DFT results

Q: What does HISS give for Gd₃SbO₃ (C2/m, #12) (P = 10 GPa) (remark: not the ground state)?
A: The net spin moment is 3.00 μB/atom.

Q: What does HSE06+D3 give for SeOF₂ (Pca2₁, #29)?
A: The theoretical lowest direct band-gap energy E_dir is 5.625 eV.

Task: estimate the r²SCAN+D3(BJ) result for C₁₄H₂₄Sn₂ (C2/m, #12) (remark: doubtful: two programs disagree under rVV10).
Answer: average electron effective mass 2.34 m0

Q: What does r²SCAN+SOC give for CdPo (F-43m, #216)?
A: The volume per atom is 39.0 Å³/atom.
Experiment gives it a volume of 37.01 Å³/atom (diffraction).

Q: What does DFT-PBEsol give for MnFe2PdPt2 (P4mm) (on the lattice of MnFe2PdNi2)?
A: The net spin moment is 1.35 μB/atom.

Task: estimate the DFT-HSE06 result for Lu₂ScAlO₆ (lutetium scandium aluminum oxide) (C2/m, #12).
Answer: theoretical lowest direct band-gap energy E_dir 5.547 eV and mh* (harmonic average over directions) 1.174 m0

Task: estimate the DFT-HSE06 result for Na2AlH5 (P4/mmm).
Answer: lattice constant a 5.357 Å, unit-cell parameter c 3.395 Å, crystallographic density Dx 1.329 g/cc and ⟨dNN⟩ 1.928 Å

Task: estimate the DFT-PBEsol result for La₂VNiO₆ (lanthanum vanadium nickel oxide) (R-3, #148) (biaxially strained by +0.5% in the (0001) plane) (remark: not the ground state).
Answer: net spin moment 0.24 μB/atom

Q: What does HLE17 give for the Fe-Ga compound FeGa₃ (P4₂/mnm, #136) (ε_[100] = -1.5%, uniaxial)?
A: The theoretical lowest direct band-gap energy E_dir is 0.847 eV.

Q: What does GW (G₀W₀@HSE06) give for BaGe₃O₄ (P-62c, #190) (biaxially strained by +1.6% in the (10-10) plane)?
A: The theoretical energy gap is 3.79 eV.

Q: What does DFT-PBEsol give for Ba₂Ag₂HfS₅ (barium silver hafnium sulfide) (C2/m, #12) (remark: doubtful: the gap is so narrow that the bands may be inverted)?
A: The average electron effective mass is 0.40 m0.

Task: estimate the DFT-r2SCAN result for Ca₃HfTiO₇ (calcium hafnium titanium oxide) (I4mm, #107) (P = 4 GPa).
Answer: lattice constant a 3.941 Å, unit-cell parameter c 19.59 Å, crystallographic density Dx 5.005 g/cc, ⟨dNN⟩ 2.057 Å, shortest center-to-vertex distance in the Ca coordination polyhedron 2.187 Å and longest Ca bond length in the first coordination shell 2.869 Å

Q: What does r²SCAN+D3(BJ) give for MgSnCl₆ (magnesium tin chloride) (P312, #149)?
A: The volume per atom is 22.8 Å³/atom.

Task: estimate the r²SCAN+D3(BJ) result for C₆H₂B₂Cl₂S₄ (P-1, #2) (P = 2 GPa).
Answer: volume per atom 15.0 Å³/atom

Task: estimate the DFT-r2SCAN result for YLuLa₂O₆ (yttrium lutetium lanthanum oxide) (P-3m1, #164).
Answer: median of the energy distribution of optical transitions 8.568 eV

Task: estimate the PET-OMat-S (machine-learned potential) result for CaNbB₄ (calcium niobium boride) (P6/mmm, #191).
Answer: formation energy per atom -0.52 eV per atom